DFT results

[DFT-PBEsol] UAu2Al2 (Cmme), (110) surface, 8.5 Å film (remark: not the ground state): surface energy γ = 1.49 J/m2
[DFT-r2SCAN] Ir₅Co₄ (I4/mmm) (remark: not the ground state): unit-cell parameter a = 7.847 Å, cell length c = 3.779 Å
[HSEsol] WOF₃ (Cmcm), two-dimensional crystal, thickness 1 layer: average DOS within approximately ±0.2 eV of the Fermi level = 0.466 states/eV per atom
[DFT-HSE06] spinel cadmium aluminum oxide: formation energy per atom = -2.57 eV atom⁻¹; vs measured: formation enthalpy -1917 kJ/mol (298 K, Kubaschewski's thermochemical tables)
[HSE06+D3(BJ)] SrH₂S₂ (P3̄m1), neutral vacancy on the sulfur sublattice, 45-atom supercell, elemental reference states (remark: doubtful: it includes the strain energy of another functional's geometry): E_f = 2.56 eV
[DFT-PBEsol] scheelite-type SrMoO4 (I41/a), Ce substituting for Sr, 1 in 4: unit-cell parameter a = 5.353 Å, cell length c = 11.72 Å, ⟨dNN⟩ (dopant site, 8-fold coordination) = 2.456 Å, per-atom volume change ΔV/V0 = -2.579 %
[PBEsol+D3] rock-salt strontium polonide: volume = 37.6 A^3/atom; vs measured: volume 39.23 Å³/atom (diffraction)
[r2SCAN+rVV10] TlMnAsI6 (P312), neutral I vacancy, 27-atom cell: M_tot per cell = 16 μ_B, highest spin magnetic moment among all atomic sites = 4.615 μ_B
[DFT-r2SCAN] Ca₄Mg₅Sc (P4/mmm): formation energy per atom = -0.06 eV atom⁻¹
[DFT-PBEsol] enargite-type Cu₃SbS₄, zirconium substituting for copper (site 2 of 2), substituted fraction x = 1/12: average DOS within approximately ±0.4 eV of the Fermi level = 0.427 states/eV per atom
[r2SCAN+D3(BJ)+SOC] (001)-oriented CaAs₂ surface (Pnma), film thickness 5.2 Å (remark: doubtful: it includes the strain energy of another functional's geometry): surface energy γ = 0.89 J/m2
[vdW-DF2] MnCu₂O₅ (C2/m): average DOS within approximately ±0.4 eV of the Fermi level = 0.539 states/eV per atom
[DFT-HSE06] Zn₃Al₂Sn₃N₈ (P4̄), neutral vacancy on the tin sublattice (site 2 of 2), 32-atom simulation cell: calculated largest gap near EF = 0.411 eV, calculated HOMO-LUMO gap = 0.411 eV, M_tot per cell = 4 μ_B, highest spin magnetic moment among all atomic sites = 0.644 μ_B
[SevenNet-0 (machine-learned potential)] Co₂ZnAl₃ (P4/mmm) (remark: doubtful: it relaxed to a cell whose proportions differ from the given one's by over 8%): K0 = 126 GPa
[DFT-PBEsol] (110)-oriented MnP-type platinum monogermanide surface (Pnma), film thickness 7.8 Å: average DOS within approximately ±0.2 eV of the Fermi level = 0.419 states/eV per atom
[HSE06+D3(BJ)] Ta₂NbMoS₈ (Pmm2), bromine substituting for sulfur (next to 2 Mo and 1 Ta), substituted fraction x = 1/16: substitutional energy = -0.16 eV
[DFT-r2SCAN] Sr₂Ag₃InBi₄ (C222): average DOS within approximately ±0.4 eV of the Fermi level = 0.258 states/eV per atom
[DFT-r2SCAN] Na₂PtTe₂ (Cmc2₁), neutral vacancy on the tellurium sublattice (7-fold site), 30-atom supercell, elemental reference states: E_f = 2.66 eV
[DFT-r2SCAN] (112̄0)-oriented BeZn₃Se₄ surface (R3m), film thickness 9.7 Å: E_vac − E_CBM = 3.36 eV
[PBEsol+SOC] (001)-oriented MoCo₂ surface (Cmcm), film thickness 4.1 Å: average DOS within approximately ±0.2 eV of the Fermi level = 1.276 states/eV per atom, highest spin magnetic moment among all atomic sites = 0.851 μ_B, maximum absolute site-resolved orbital moment m_orb = 0.047 μ_B
[vdW-DF3-opt1] Sc₂CF₂ (P3̄m1): formation energy per atom = -2.61 eV atom⁻¹
[DFT-PBEsol] CsRbMg4Hg4As6 (Fmmm): volume = 26.1 A^3/atom
[DFT-PBEsol] Ba₂Ag (P31m), palladium substituting for silver (site 1 of 2), substituted fraction x = 1/9: average DOS within approximately ±0.4 eV of the Fermi level = 1.076 states/eV per atom
[r2SCAN+rVV10] (0001)-oriented IrZn₂Ge surface (P6₃/mmc), film thickness 12.3 Å: WF = 3.94 eV